DFT results

r²SCAN+rVV10 predicts that DyAl₂PBr₆ (space group Cm, No. 8) has a volume of 28.1 Å³ per atom.
r²SCAN+rVV10 predicts that Al5BiP4 (space group I-4) has a volume of 22.2 Å³ per atom.
r²SCAN+U gives LiMnF₄ (space group C2/m, No. 12) a volume of 10.8 Å³ per atom.
DFT (r2SCAN) gives HfWOs₂ (space group Fm-3m, No. 225) a volume of 16.0 Å³ per atom.
r²SCAN+rVV10 gives copper antimony diselenide (space group Pm, No. 6) a volume of 24.7 Å³ per atom.
DFT (r2SCAN) predicts that PaN₂ (space group Fm-3m, No. 225) has a volume of 13.3 Å³ per atom.
DFT (r2SCAN) gives Ni₄Sn₇As₆ (space group R-3, No. 148) a volume of 20.0 Å³ per atom.
DFT (r2SCAN) predicts that Ti₂Mn (space group I4/mmm, No. 139) has a volume of 14.7 Å³ per atom.
DFT (r2SCAN) gives Fe₆Si₂B (space group P-62m, No. 189) a volume of 10.7 Å³ per atom.
DFT (r2SCAN) predicts that zirconium monogermanide (space group Cmcm, No. 63) has a volume of 18.8 Å³ per atom.
Measurements on NbPO5 (P4/n) find a volume of 11.97 Å³/atom (diffraction). DFT (r2SCAN) gives niobium oxide phosphate (space group C222₁, No. 20) a volume of 11.1 Å³ per atom.
DFT (r2SCAN) gives Co2NiB2 (space group Cmmm) a volume of 8.4 Å³ per atom.
DFT (r2SCAN) predicts that TaFe₃C (space group P4/mmm, No. 123) has a volume of 12.0 Å³ per atom.
r²SCAN+rVV10 gives CoC₄ (space group Pmmm, No. 47) a volume of 7.9 Å³ per atom.
r²SCAN+rVV10 gives ZrVTe₄ (space group P-1, No. 2) a volume of 28.4 Å³ per atom.
r²SCAN+rVV10 predicts that MnIn₂Te₃Se (space group Pmm2, No. 25) has a volume of 33.2 Å³ per atom.